Simulation summary

VGe2As (R3m) by DFT-PBEsol → N(E) within ~0.2 eV of EF 0.642 states/eV per atom, avg. Fermi velocity vF 2.843 10⁵ m/s
hcp Mg (P6_3/mmc), at 1.5 GPa by RPBE → N(E) within ~0.2 eV of EF 0.425 states/eV per atom, Drude ħω_p (rms average over x, y and z) 7.577 eV, free-carrier plasma energy in the ab plane 7.399 eV, free-carrier plasma energy in the c direction 7.922 eV, bulk resistivity × MFP, directional mean 9.777 10⁻¹⁶ Ω m², resistivity–mean free path product in the basal plane 10.09 10⁻¹⁶ Ω m²
Cu3Ti-type Cu3Sn, -2.4% biaxial strain in the (001) plane by DFT-PBEsol → N(E) within ~0.2 eV of EF 0.262 states/eV per atom, strain energy per atom 8.347 meV/atom, average in-plane stress (tensile positive) -3.942 GPa
Ti3Mo2Cu5 (P3m1) by DFT-PBEsol → N(E) within ~0.2 eV of EF 0.959 states/eV per atom
TiMoN (I-4m2), -0.8% biaxial strain in the (001) plane by DFT (LDA) → N(E) within ~0.2 eV of EF 0.510 states/eV per atom
W2CoNi (Pmmm) by DFT-PBE → N(E) within ~0.2 eV of EF 0.704 states/eV per atom, avg. Fermi velocity vF 3.781 10⁵ m/s, VRH shear modulus G 120.1 GPa, VRH Young's modulus 313.9 GPa, Drude ħω_p (rms average over x, y and z) 5.429 eV, bulk resistivity × MFP, directional mean 9.310 10⁻¹⁶ Ω m²
PtAu (P-6m2) by MS2 → N(E) within ~0.2 eV of EF 0.511 states/eV per atom, avg. Fermi velocity vF 7.242 10⁵ m/s
Ti2AlC MAX phase (P6_3/mmc) by PW91 → N(E) within ~0.2 eV of EF 0.338 states/eV per atom
Li2AuSb (F-43m) by WC → N(E) within ~0.2 eV of EF 0.083 states/eV per atom
Ti6MgAlC2 (P4/mmm) by DFT-PBE → N(E) within ~0.2 eV of EF 0.578 states/eV per atom
InSe (P6_3/mmc) by DFT-PBEsol → N(E) within ~0.2 eV of EF 0.322 states/eV per atom, avg. Fermi velocity vF 7.853 10⁵ m/s, energy per atom referenced to the I4/mcm structure 0.92 meV/atom
Pb2NbSnO6 (Pmm2) by DFT-PBEsol → N(E) within ~0.2 eV of EF 0.260 states/eV per atom
NiCo2Si6 (Immm) by PW91 → N(E) within ~0.2 eV of EF 0.230 states/eV per atom
Hf4TiC5 (Immm) by DFT-r2SCAN → N(E) within ~0.2 eV of EF 0.121 states/eV per atom
B2 RuAl by DFT-r2SCAN → N(E) within ~0.2 eV of EF 0.747 states/eV per atom, avg. Fermi velocity vF 5.869 10⁵ m/s, VRH shear modulus G 118.6 GPa, VRH Young's modulus 302.0 GPa, single-crystal elastic constant C11 351.0 GPa, single-crystal elastic constant C12 157.9 GPa [measured: shear modulus 106 GPa (polycrystal, experimental column of Table 8), Young's modulus 267 GPa (B2)]
B2 ZrRu by DFT (LDA) → N(E) within ~0.2 eV of EF 0.312 states/eV per atom, avg. Fermi velocity vF 5.881 10⁵ m/s
ZrPt2NiGe4 (Pm), +1% uniaxial strain along [010] by DFT-PBE → N(E) within ~0.2 eV of EF 0.510 states/eV per atom, strain energy per atom 0.484 meV/atom, uniaxial stress (tension positive) 0.781 GPa
NiSnH3 (Cmcm) by DFT (LDA) → N(E) within ~0.2 eV of EF 0.113 states/eV per atom
NbRh3 (Pm-3m) by DFT-PBEsol → N(E) within ~0.2 eV of EF 0.550 states/eV per atom, avg. Fermi velocity vF 5.309 10⁵ m/s, VRH shear modulus G 167.3 GPa, VRH Young's modulus 419.5 GPa, single-crystal elastic constant C11 450.5 GPa, single-crystal elastic constant C12 200.6 GPa
1T-NbSe2, on the lattice of CrSe2 by rVV10 → N(E) within ~0.2 eV of EF 0.725 states/eV per atom, avg. Fermi velocity vF 3.915 10⁵ m/s
WVN2 (P4/mmm), on the lattice of ZrVN2 by AM05 → N(E) within ~0.2 eV of EF 0.842 states/eV per atom, avg. Fermi velocity vF 3.849 10⁵ m/s
Hg2Au2O5 (P-3m1) by PBE+D3 → N(E) within ~0.2 eV of EF 0.418 states/eV per atom
Pt2Pd2GeSi3 (Pm), +3% shear strain between [100] and [010] by DFT-r2SCAN → N(E) within ~0.2 eV of EF 0.241 states/eV per atom, strain energy per atom 3.054 meV/atom, shear stress τ 2.137 GPa
LaO2 (Fm-3m), at 4 GPa by PBEsol+U → N(E) within ~0.2 eV of EF 1.696 states/eV per atom, avg. Fermi velocity vF 1.838 10⁵ m/s
Zr2Ti2CN3 (R-3m), +1.5% biaxial strain in the (0001) plane, other dimensions held by DFT-r2SCAN → N(E) within ~0.2 eV of EF 0.345 states/eV per atom, strain energy per atom 8.611 meV/atom, average in-plane stress (tensile positive) 8.474 GPa
Fe5Co2PtNi2 (P4/mmm), at 6 GPa by DFT-PBEsol → N(E) within ~0.2 eV of EF 1.119 states/eV per atom, spin polarisation of the electronic states near the Fermi level -72.22 %, maximum site-projected spin moment 2.881 μ_B
Li (Im-3m) by DFT-PBE → N(E) within ~0.2 eV of EF 0.483 states/eV per atom, avg. Fermi velocity vF 8.329 10⁵ m/s, VRH shear modulus G 4.46 GPa, VRH Young's modulus 12.10 GPa, single-crystal elastic constant C11 15.20 GPa, single-crystal elastic constant C12 13.63 GPa [measured: shear modulus 4.2 GPa (β (bcc, A2)), Young's modulus 11.7 GPa (bcc), C11 13.5 GPa (cubic, single crystal, 298 K, adiabatic), C12 11.44 GPa (bcc, single crystal, 298 K)]
Zn2SSe (Amm2) by rev-vdW-DF2 → N(E) within ~0.2 eV of EF 0.149 states/eV per atom, avg. Fermi velocity vF 3.569 10⁵ m/s
TiMoGeSi3 (C2), -1.5% biaxial strain in the (001) plane by RPBE → N(E) within ~0.2 eV of EF 0.420 states/eV per atom, strain energy per atom 5.707 meV/atom, average in-plane stress (tensile positive) -4.378 GPa
CSi3 (P3m1), +1.8% shear strain between [0001] and [1-100] by DFT-PBE → N(E) within ~0.2 eV of EF 0.246 states/eV per atom, avg. Fermi velocity vF 5.578 10⁵ m/s
HfRh3 (Pm-3m) by SCAN → N(E) within ~0.2 eV of EF 0.763 states/eV per atom, avg. Fermi velocity vF 4.751 10⁵ m/s
Ti2Sn (P63/mmc), -1% biaxial strain in the (0001) plane by DFT-PBEsol (remark: doubtful) → N(E) within ~0.2 eV of EF 0.603 states/eV per atom